Computed values

Cr₅Ge₃ (space group I4/mcm)
functional: r2SCAN+D4
unit cell dimension a: 9.760 Å
cell length c: 5.013 Å
experiment: a = 9.41, c = 4.78 Å (tetragonal)

Ni₁₂LaB₆ (space group Cmc2₁)
functional: vdW-DF2
spin contribution to the Ni magnetic moment: 0.00 μB

CsCl-type TlBr (space group Pm3̄m)
functional: BEEF-vdW
calculated smallest direct gap: 2.25 eV
experiment: smallest direct gap 3.05 eV (optical)

Li₂B₄O₇ (space group I4₁cd)
functional: r2SCANh
high-frequency dielectric constant: 2.47